Compound & Space group & experiment & Functional & V/N [Å³ per atom] \\
\hline
ScZrFe4Si4 & P4/mmm & - & DFT-r2SCAN & 14.3 \\
KLaSn & P4/nmm & - & DFT-r2SCAN & 45.2 \\
Cd1 S2 Sr1 & R-3m & - & DFT-r2SCAN & 23.6 \\
trigonal FeGa2S4 & - & volume = 19.91 Å³/atom (diffraction) & DFT-r2SCAN & 20.6 \\